DFT results

According to DFT (r2SCAN), W$_3$VS$_6$Se$_2$ (space group P3m1) has a DOS within ~0.4 eV of E$_F$ of 0.129 states/eV per atom, a spin polarisation of the electronic states near the Fermi level of -37.09 % and a largest local spin magnetic moment μ$_{spin}$ of 0.959 μB.

At the DFT-PBE level, NaBiO$_2$ (space group R$\bar{3}$m) shows a volume per atom of 15.6 Å³/atom. As measured, NaBiO2 (C2/c) has a volume of 15.60 Å³/atom (diffraction).

At the DFT-PBEsol level, GaAlPAs (space group R3m) ((11$\bar{2}$0) in-plane biaxial strain of +0.5%) shows a strain energy of 0.514 meV/atom and a mean in-plane stress σ$_∥$ (positive = tensile) of 0.828 GPa.

According to CHGNet 0.3.0+D3(BJ) (machine-learned potential), zinc-blende cadmium telluride ((111) in-plane biaxial strain of +2%, no out-of-plane cell relaxation) has a lowest Γ-point phonon frequency excluding acoustic modes (imaginary reported as negative) of 105.1 cm⁻¹.

At the DFT-PBE level, Al$_3$PAs$_2$ (space group P3m1) shows a volume per atom of 22.6 Å³/atom.

According to DFT-PBEsol, Ag$_2$HgTiO$_4$ (space group P$\bar{3}$m1) has a lattice parameter a of 3.137 Å, a length of lattice vector c of 12.88 Å, a density of 7.990 g/cm^3 and an average nearest-neighbor distance ⟨d$_{NN}$⟩ of 2.044 Å.

At the GFN1-xTB (tight binding) level, WTi$_2$VS$_8$ (space group Cmm2) ((001) in-plane biaxial strain of +2.4%) (remark: doubtful: it relaxed to a cell whose proportions differ from the given one's by over 8%) shows a DOS within ~0.4 eV of E$_F$ of 1.369 states/eV per atom, a strain energy of 9.209 meV/atom and a mean in-plane stress σ$_∥$ (positive = tensile) of 3.248 GPa.

According to PBE0@PBE, K$_2$SeO (space group P6$_3$mc) (+0.8% strain applied along the [0001] axis) has a calculated band gap E$_g$ of 2.93 eV.

According to LAK, α-tin (space group Fd$\bar{3}$m) has a volume per atom of 38.0 Å³/atom. In experiments on it, the volume is 34.19 Å³/atom (diffraction).

At the DFT-PBE level, MgCo$_2$Sn$_2$S$_2$ (space group C2/m) shows a net magnetization of 0.12 μB per atom.

At the PW91 level, MnZn (space group Pm$\bar{3}$m) (remark: not the ground state; doubtful) shows a DOS within ~0.4 eV of E$_F$ of 0.589 states/eV per atom.

At the DFT-PBE level, Li$_3$LaPSb (space group P3m1) shows a calculated band gap E$_g$ of 0.35 eV.